Computed values

Q: What does DFT-HSE06 give for tetragonal Hg3WN4 (space group I-42m) (uniaxial [001] strain of -1%)?
A: The computed energy gap is 0.79 eV.

Task: estimate the PET-OMat-S (machine-learned potential) result for Hf2OsIn (space group P4/mmm) (remark: without LO-TO splitting).
Answer: highest Γ-point phonon frequency 160 cm-1

Q: What does DFT-r2SCAN give for GaAs (space group Cmcm) (on the lattice of InAs)?
A: The average DOS within approximately ±0.4 eV of the Fermi level is 0.410 states/eV per atom.

Q: What does PET-MAD-S 1.6 (machine-learned potential) give for Mg3NbAu4 (space group P4/mmm)?
A: The atomic volume is 17.5 Å3/atom.

Q: What does DFT-PBEsol give for Ti2Ni3Cu3 (space group R32)?
A: The average DOS within approximately ±0.2 eV of the Fermi level is 0.493 states/eV per atom.

Q: What does DFT-r2SCAN give for Sc2HfTiRu2Co2 (space group P4mm) (+3.38% shear strain between [001] and [110])?
A: The average DOS within approximately ±0.2 eV of the Fermi level is 0.394 states/eV per atom, the spin polarization near the Fermi level is 38.84 %, the largest on-site spin moment is 1.238 μB, the elastic strain energy is 3.757 meV atom⁻¹ and the shearing stress (τ) is 2.344 GPa.

Q: What does DFT-PBEsol give for hexagonal Sc3Sb2Te (space group P63/mmc) (uniaxial [1-100] strain of -1%)?
A: The computed energy gap is 0.00 eV.

Q: What does DFT-r2SCAN give for monoclinic MgLa2FeO6 (space group C2/m) (under an applied pressure of 2 GPa) (remark: doubtful: the run may have ended in a false, metastable or unconverged electronic or spin state)?
A: The computed energy gap is 0.00 eV.

Q: What does DFT-PBEsol give for TaRuCoGa (space group P-43m)?
A: The heat of formation is -0.43 eV/atom.

Q: What does DFT-r2SCAN give for trigonal Ge6SiC (space group P3m1) ((0001) biaxial strain, ε∥ = -3.6%, ε⊥ = 0)?
A: The average DOS within approximately ±0.2 eV of the Fermi level is 0.083 states/eV per atom, the elastic strain energy is 37.41 meV atom⁻¹ and the ⟨σ∥⟩ (tension positive) is -8.883 GPa.

Task: estimate the DFT (LDA) result for C4H12Br4CuN2 (space group C2/c) (at 9 GPa).
Answer: atomic volume 8.9 Å3/atom

Q: What does PET-OMAD-S (machine-learned potential) give for orthorhombic Cu2CdSiSe2Te2 (space group Fmm2) (-2.25% (100) biaxial strain)?
A: The atomic volume is 24.0 Å3/atom.

Q: What does HSEsol give for NbMoC2 (space group P-6m2)?
A: The computed energy gap is 0.00 eV.

Q: What does DFT-r2SCAN give for hexagonal Ni2Si (space group P63/mmc) (with the lattice vectors of Pt2Si)?
A: The average nearest-neighbor distance ⟨dNN⟩ is 2.495 Å and the average Ni-site bond length (first coordination sphere) is 2.779 Å.

Task: estimate the DFT-HSE06 result for orthorhombic BaCa2Sn (space group Cmcm).
Answer: Debye temperature derived from elastic moduli 200.7 K

Task: estimate the PET-OMat-S (machine-learned potential) result for tetragonal Pb2SeTe (space group P4/mmm).
Answer: lowest zone-centre optic mode frequency (negative when imaginary) -47.14 cm-1

Task: estimate the DFT-HSE06 result for triclinic Na2Ba2UO2S4 (space group P-1) (uniaxial [001] strain of +1.2%).
Answer: computed energy gap 2.68 eV

Task: estimate the DFT-r2SCAN result for rhombohedral AgAlS2 (space group R3m).
Answer: atomic volume 18.4 Å3/atom
In the lab, AgAlS2 (P3m1) shows a volume of 18.14 Å³/atom (diffraction).

Task: estimate the PBEsol+DMFT result for trigonal Pt3Ir2Co5 (space group P3m1) (+1.5% (0001) biaxial strain).
Answer: largest local d moment surviving at long times in the paramagnet 1.258 μB, largest instantaneous d-shell magnetic moment 1.778 μB and mass enhancement m*/m 2.535

Q: What does DFT-r2SCAN give for Ba6Bi3N2 (space group I4/mmm) (+1% uniaxial strain along [110])?
A: The mean strain normal to the load axis is -0.251 %.

Q: What does DFT-HSE06 give for hexagonal CuCo7 (space group P-6m2) (remark: doubtful: the cell isn't fully relaxed)?
A: The computed energy gap is 0.00 eV.

Task: estimate the PET-OMAD-S (machine-learned potential) result for V3PtB4 (space group Pmmm).
Answer: heat of formation -0.75 eV/atom

Task: estimate the r²SCAN+D3(BJ) result for Zr2Sn3Se10 (space group C2/m) (-1.6% uniaxial strain along [010]).
Answer: largest Zr–ligand distance in the first coordination shell 2.788 Å and mean strain normal to the load axis 0.392 %

Task: estimate the DFT-PBEsol result for rhombohedral AuSbO2 (space group R-3m).
Answer: B0 109 GPa

Q: What does DFT-r2SCAN give for a nanosheet of SnGeS4?
A: The computed energy gap is 1.30 eV.

Task: estimate the DFT-HSE06 result for monoclinic HgN4H8Cl2 (space group C2/m).
Answer: atomic volume 10.9 Å3/atom

Task: estimate the PET-OMAD-S (machine-learned potential) result for PbSnSTe (space group P2/m).
Answer: B0 47 GPa

Q: What does PET-OMat-S (machine-learned potential) give for trigonal Sn7Ge4Si (space group P3m1)?
A: The B0 is 42 GPa.

Task: estimate the DFT-r2SCAN result for orthorhombic Eu2BiSb2 (space group Immm) (uniaxial [010] strain of +2%, laterally clamped).
Answer: total magnetic moment per atom 2.72 μB/atom

Task: estimate the optB86b-vdW result for YScAl2N4 (space group I-4m2).
Answer: computed energy gap 1.01 eV

Q: What does DFT-HSE06 give for monoclinic Ag3P11 (space group Cm) (-3% (001) biaxial strain)?
A: The computed smallest valence-to-conduction band gap at the same k-point is 1.847 eV.

Task: estimate the PET-OMat-S (machine-learned potential) result for tetragonal Ni2CuIn (space group P4/mmm).
Answer: heat of formation -0.07 eV/atom